{"compound": "Ti3Ta3C4Si2", "space_group": "P3m1", "system": "+4.5% biaxial strain in the (10-10) plane", "method": "PBEsol", "c [angstrom]": 18.48, "theoretical density [g cm⁻³]": 8.508, "mean nearest-neighbor separation [angstrom]": 2.231, "shortest bond length from Ta to its first coordination sphere [angstrom]": 2.141, "maximum distance from Ta to its first-shell neighbors [angstrom]": 2.269, "perpendicular strain ε_⊥ along the (101̄0) normal [%]": -3.567}
{"compound": "Sr₄AlNbO₈", "space_group": "C2/m", "method": "PBE", "formation energy from the elements [eV/atom]": -2.9}
{"compound": "In₄AsSb₃", "space_group": "Amm2", "method": "PET-OMAD-S (machine-learned potential)", "remark": "without LO-TO splitting", "highest-frequency Γ mode without LO–TO splitting [1/cm]": 195}
{"compound": "PdNiZn₂", "space_group": "P4/mmm", "system": "-1.6% uniaxial strain along [110]", "method": "PBE", "density of states within about 0.2 eV of the Fermi energy [states/eV per atom]": 0.494, "mean carrier speed at the Fermi energy [10⁵ m/s]": 5.336, "E(ε) − E(0) [meV atom⁻¹]": 0.467, "uniaxial tensile stress (negative in compression) [GPa]": 0.224}
{"compound": "HfZr₂TiO₈", "space_group": "Pm", "system": "-3% biaxial strain in the (001) plane", "method": "PBE", "direction-averaged hole mass m_h (harmonic mean) [m_e]": 3.543, "E(ε) − E(0) [meV atom⁻¹]": 5.612, "⟨σ_∥⟩ (tension positive) [GPa]": -1.207}
{"compound": "LaFeO3", "space_group": "Pnma", "system": "+2.25% biaxial strain in the (010) plane", "experiment": "unstrained LaFeO3 (Pnma): volume 12.10 Å³/atom (50 K, diffraction)", "method": "PBEsol", "average volume per atom [Å³ per atom]": 12}
{"compound": "Sn₄SSeTe₂", "space_group": "Pmm2", "method": "PBE", "theoretical density [g cm⁻³]": 5.843, "mean nearest-neighbor separation [angstrom]": 2.990, "lattice parameter a [angstrom]": 4.353, "cell length b [angstrom]": 6.232, "c [angstrom]": 8.812, "avg. NN distance at the Sn site (6 neighbors) [angstrom]": 3.109}
{"compound": "BaFCl", "space_group": "F4̄3m", "experiment": "BaFCl (tetragonal, P4/nmm): refractive index 1.64 (at 589 nm)", "method": "AM05", "orientationally averaged electronic relative permittivity ε_r,∞": 2.753, "static refractive index n(0) averaged over directions": 1.659, "extraordinary minus ordinary refractive index": 0.000}
{"compound": "MgSiO₃ perovskite", "system": "at 2.5 GPa", "experiment": "MgSiO3 (enstatite, Pbca) at ambient pressure: band gap 8.8 eV (300 K, normal-incidence specular reflectance)", "method": "HSE06@PBE", "theoretical band gap [eV]": 8.2}
{"compound": "EuAuHg₂In₃", "space_group": "Pmmn", "method": "PBE+U", "magnetization M [μ_B/atom]": 1.0}
{"compound": "Zr2GeSiSe8", "space_group": "Pmmm", "method": "MACE-MPA-0 (machine-learned potential)", "average volume per atom [Å³ per atom]": 25}
{"compound": "rock-salt BN", "experiment": "BN (phase not stated): formation enthalpy -254.4 kJ/mol (298 K)", "method": "rev-vdW-DF2", "formation energy from the elements [eV/atom]": 0.4}